How well do first-principles methods describe Zr6Co23 (Fm-3m)?

Volume
- experiment: 13.17 Å³/atom (diffraction)
- calculated, r2SCAN+rVV10: 12.92 Å³/atom
- calculated, r²SCAN: 13.05 Å³/atom